Computed values

crystal; symmetry; case; theory; remark; result; experiment
rhombohedral CsLi₂Bi; R-3m; -; r2SCAN+rVV10; -; formation energy per atom -0.54 eV atom⁻¹; -
hexagonal Fe₂GaTe; P6₃/mmc; -; GGA-PBEsol; -; formation energy per atom -0.06 eV atom⁻¹; -
hexagonal Ni₆Si₂B; P-62m; -; r²SCAN; -; "crystal density 7.73 g/cm3; energy above the lowest-energy combination of other phases -16 meV atom⁻¹; E_coh 5.29 eV atom⁻¹; density of states at the Fermi level 0.41 per eV per atom"; -
orthorhombic Y₂Cu₂O₅; Pnma; -; HSE; -; formation energy per atom -2.35 eV atom⁻¹; Y2Cu2O5 (Pna21): formation enthalpy -2210 kJ/mol (powder, 298.15 K)
cubic Cd₂TiO₄; Fd-3m; -; r²SCAN; -; "crystal density 6.15 g/cm3; energy above the lowest-energy combination of other phases 50 meV atom⁻¹; E_coh 4.71 eV atom⁻¹"; -
Nb3GeC2; P63/mmc; -; r²SCAN; -; formation energy per atom -0.59 eV atom⁻¹; -
tetragonal NbGaSb (100) surface; P4/nmm; -; r²SCAN; on (100), next to Nb; "energy barrier for dissociating gaseous CH₄ on the surface (r²SCAN) 0.15 eV; ΔE‡_diss(CH₄*, r²SCAN) 0.46 eV; r2SCAN saddle-point energy for CH₄ dissociation 0.15 eV; CH₄ dissociated-state energy with the fragments next to each other (r2SCAN meta-GGA) -0.81 eV"; -
Sc8ThGe2S8; C2; interstitial He; r²SCAN; -; "binding energy of an extra helium atom to the host lattice -0.36 eV; ΔV_rel(He_i) 3.1 Å³; change in total magnetic moment of the cell on adding one He atom 0.00 μB"; -